DFT results

HSE06@PBE predicts that orthorhombic ordered Mg0.5Zn0.5O in Cmmm (started as Cmmm (form 1)) has a computed smallest direct gap of 3.891 eV. In the lab, Mg0.5Zn0.5O (alloy, P63mc) shows a band gap of 4.5 eV (film). PBEsol gives orthorhombic magnesium fluoride (MgF2) in Imma (started as Imma) a computed smallest direct gap of 6.513 eV. As measured, MgF2 (P42/mnm) has a band gap of 12.4 eV (reflectance). HSE06 predicts that a freestanding sheet of Bi2 Ge1 Te4 (remark: doubtful) has a computed smallest direct gap of 1.578 eV. PBE gives trigonal ordered GaP0.5As0.5 in P3m1 a computed smallest direct gap of 0.700 eV. Experimentally, GaP0.5As0.5 (alloy, F-43m) has a smallest direct gap of 2.04 eV (polycrystal, 1e+17 carriers per cm³, 300 K, electroreflectance).